First-principles data

LC-ωPBE predicts that lead disulfide (I4/mcm) has a computed band gap of 5.23 eV.
BLYP predicts that zinc-blende BeS (F-43m) (+2% biaxial strain in the (110) plane) has a computed band gap of 3.30 eV. Measurements on unstrained BeS (F-43m) find a band gap of 5.5 eV.
HSEsol predicts that Ni6Cu2C (Fm-3m) (same cell size and shape as Ni6Zn2C) has a computed band gap of 0.00 eV.
LDA gives ScAs3Se4Te2 (Cm) (same cell size and shape as ScSb3Se4Te2) a computed band gap of 0.36 eV.
HSE06 predicts that In2Ga2AsSb3 (P3m1) has a computed band gap of 0.00 eV.
MS1 gives ordered Cd0.5Zn0.5S (P-4m2) (uniaxial [001] strain of +1.6%) a computed band gap of 1.86 eV.
HSE06 predicts that LaAg2Al2 (I4/mmm) (6 GPa) has a computed band gap of 0.00 eV.
r²SCAN0 predicts that disodium diselenide (P-1) has a computed band gap of 2.90 eV.
WC predicts that Mg2ZrLi (P4/mmm) (same cell size and shape as Mg2ZrCu) has a computed band gap of 0.00 eV.
WC predicts that ordered Si0.5Ge0.5 (R-3m) (biaxially strained by -0.75% in the (0001) plane) has a computed band gap of 0.27 eV. Experimentally, Si0.5Ge0.5 (alloy, amorphous) has an optical gap of 1.45 eV (film, hydrogenated a-Si,Ge:H, about 50 at.% Ge, glow discharge, Tauc plot).
HSE06 gives trigonal BaSi2 (P-3m1) (at 1 GPa) a computed band gap of 0.00 eV. In the lab, BaSi2 (Pnma) at ambient pressure shows a band gap of 1.24 eV (diffuse reflectance).
HSE06 gives LaTiPt2Zn (I-4m2) (biaxially strained by +0.75% in the (100) plane) a computed band gap of 0.00 eV.
BEEF-vdW predicts that cubic inverse perovskite Sr3GeO has a computed band gap of 0.00 eV.
evGW@r²SCAN predicts that Zn3Pb3Se5Te (P3m1) has a computed band gap of 1.03 eV.
r²SCAN+D3(BJ) gives ordered In0.5Ga0.5S (R3m) a computed band gap of 1.54 eV.
HSE06 gives Ba2AuIn3 (Cm) (+3% equibiaxial strain in (001), other strain components zero) a computed band gap of 0.00 eV.
r2SCAN gives CaCu2Sn (P4/mmm) (same cell size and shape as CaPd2Sn) a computed band gap of 0.00 eV.
HSE06 predicts that In2B3N5 (I-4m2) (2 GPa) has a computed band gap of 1.80 eV.
HSE06 predicts that HfIn2Tl (I-4m2) has a computed band gap of 0.00 eV.
HISS gives CsKNaLiTe2 (Pmm2) a computed band gap of 3.13 eV.
r²SCAN+D3(BJ) predicts that Sr2SCl2 (P-3m1) (remark: doubtful: it relaxed to a cell whose proportions differ from the given one's by over 8%) has a computed band gap of 4.24 eV.
r²SCAN+D3(BJ) predicts that Al2S2Se (Imm2) has a computed band gap of 1.65 eV.
SCAN predicts that NbCd3 (Pm-3m) (same cell size and shape as NbIr3) has a computed band gap of 0.00 eV.
HSE06 predicts that RbLiSnCl6 (P312) (3 GPa) has a computed band gap of 4.43 eV.